DFT results

LDA run on WZ AlAs, under biaxial strain of -1.5% in the (0001) plane finished: volume = 22.0 Å³/atom; vs lab value: unstrained AlAs (F-43m): volume = 22.67 Å³/atom (diffraction)